DFT results

InCu2BTe2Se2 (space group P1) was studied in r2SCAN+SOC (remark: doubtful: it includes the strain energy of another functional's geometry), where its energy of mixing from Cu2InBSe4 and Cu2InBTe4 in the I-4 structure equals 14.88 meV/atom. TiZrCl4F2 (space group I4/mmm) was studied in GGA-PBEsol (remark: doubtful: the cell and its end members may not have kept one structure), where its energy of mixing from ZrTiF6 and ZrTiCl6 in the Fm-3m structure equals -6.237 meV/atom. Sc2Zn (space group Cmcm) was studied in PET-OMat-S (machine-learned potential), where its volume equals 20.7 Å³ per atom. AlB2-type niobium diboride (space group P6/mmm) ((10-10)-plane biaxial strain: +1.6%) was studied in vdW-DF3-opt2, where its density of states within about 0.2 eV of the Fermi level equals 0.362 states/eV per atom, its mean Fermi velocity equals 7.868 10⁵ m/s, its energy relative to the unstrained cell equals 8.862 meV/atom and its mean in-plane stress, positive in tension equals 9.527 GPa. HgAg2GeSe4 (space group I-4) was studied in GGA-PBEsol, where its formation energy equals -0.18 eV per atom. Pb3Sn2Se4Te (space group R3m) was studied in optB88-vdW, where its volume equals 30.0 Å³ per atom. calcium aluminum arsenide (CaAl2As2) (space group R-3m) was studied in r²SCAN, where its elastic constant C13 equals 33.43 GPa, its elastic constant C33 equals 117.4 GPa, its elastic constant C44 equals 41.65 GPa, its Poisson's ratio (Hill average) equals 0.221, its longitudinal speed of sound in a polycrystal equals 5.952 km/s and its transverse speed of sound in a polycrystal equals 3.564 km/s. Ba3SiO (space group Imma) (at a pressure of 4.5 GPa) was studied in r²SCAN, where its volume equals 28.2 Å³ per atom. Within r²SCAN, hafnium oxide (space group Pmn21) (+2.25% shear deformation between [100] and [010]) (remark: without LO-TO splitting) is found to have a highest zone-center phonon of 692 cm⁻¹. As measured, unstrained HfO2 (P21/c) has a highest zone-centre phonon of 773 cm⁻¹ (Raman scattering). indium gallium aluminum arsenide (InGa2AlAs4) (space group I-4) was studied in DFT-LDA, where its calculated band gap equals 0.58 eV. strontium platinum oxide (SrPtO3) (space group Imma) ((100)-plane biaxial strain: -2%) was studied in HSE, where its volume equals 12.0 Å³ per atom. Within MACE-MPA-0 (machine-learned potential), W2VMo (space group Fm-3m) is found to have a volume of 15.3 Å³ per atom. Within SOGGA11, Ti3VIn2 (space group P4/mmm) (at 10 GPa) (remark: without LO-TO splitting) is found to have a highest zone-center phonon of 283 cm⁻¹. Within GGA-PBEsol, titanium gallium germanide (Ti2GaGe3) (space group Amm2) is found to have a volume of 15.5 Å³ per atom. yttrium hafnium phosphide (Y2HfP3) (space group I4/mmm) was studied in vdW-DF2, where its density of states within about 0.4 eV of the Fermi level equals 0.293 states/eV per atom. Within PET-OMAD-S (machine-learned potential), intermetallic Mo6PtRh (space group Pm-3) is found to have a shear modulus (Hill average) of 91.57 GPa, a Young's modulus (Hill average) of 246.3 GPa, an elastic constant C11 of 458.5 GPa, an elastic constant C12 of 167.7 GPa, an elastic constant C44 of 66.59 GPa and a Poisson's ratio (Hill average) of 0.345. Within BEEF-vdW, ordered InP0.5Sb0.5 (space group I-42d) is found to have an elastic constant C44 of 30.43 GPa, a Poisson's ratio (Hill average) of 0.275, a Vickers hardness (empirical estimate) of 3.509 GPa, a longitudinal speed of sound in a polycrystal of 3.860 km/s, a transverse speed of sound in a polycrystal of 2.152 km/s and an elastic Debye temperature of 225.6 K. Within SevenNet-l3i5 (machine-learned potential), Al3Sc2Au2Zn (space group P-4m2) is found to have a lowest optical phonon at the zone centre (negative if imaginary) of 39.34 cm⁻¹. AlB4N5 (space group R3m) (-1% biaxial strain in the (0001) plane) was studied in HSE, where its calculated band gap equals 4.05 eV. Al4InAs4Sb (space group R3m) was studied in LAK (remark: doubtful), where its electron effective mass equals 0.37 electron masses. barium lutetium oxide (Ba3Lu4O9) (space group R32) was studied in MACE-MPA-0+D3(BJ) (machine-learned potential), where its formation energy equals -3.51 eV per atom. NiSc2S4 (space group C2/m) was studied in r2SCAN+rVV10 (remark: not the ground state), where its volume equals 19.2 Å³ per atom. Within r²SCAN, B4 magnesium selenide (ε_[1-100] = +1.5%, uniaxial) is found to have a volume of 26.3 Å³ per atom. Mg3STe2 (space group P-3m1) ((10-10)-plane biaxial strain: +2%) was studied in PET-OMAD-S+D3(BJ) (machine-learned potential), where its volume equals 22.4 Å³ per atom. ReW2S5Te (space group Cm) was studied in rVV10, where its density of states within about 0.2 eV of the Fermi level equals 0.573 states/eV per atom. Pb4SSe2Te (space group R3m) (-1.5% biaxial strain in the (11-20) plane) was studied in r²SCAN (remark: without LO-TO splitting), where its highest zone-center phonon equals 203 cm⁻¹. Within r²SCAN, ScGaCO (space group R-3m) is found to have a volume of 11.9 Å³ per atom. Within r²SCAN, intermetallic MgNb2Ru3 (space group P4/mmm) is found to have a formation energy of -0.36 eV per atom. Within r²SCAN, Y2SbSe (space group C2/m) is found to have a lattice constant a of 6.012 Å, a lattice constant b of 6.000 Å, a lattice constant c of 6.002 Å, a density of 5.808 g/cm³, a mean distance to the nearest neighbour of 3.000 Å and a mean distance from Se to its 6 nearest neighbours of 3.002 Å. intermetallic Y6AgAu3In2 (space group I4mm) was studied in HSEsol, where its volume equals 23.7 Å³ per atom. intermetallic MgHfFe4 (space group F-43m) was studied in PBEsol+DMFT, where its largest lasting moment of a d shell in the paramagnet equals 1.243 μB, its largest instantaneous moment of a d shell equals 2.115 μB and its mass enhancement of the quasiparticles equals 2.918. TaSb2 (space group P4/nmm) was studied in HISS, where its density of states within about 0.2 eV of the Fermi level equals 0.439 states/eV per atom.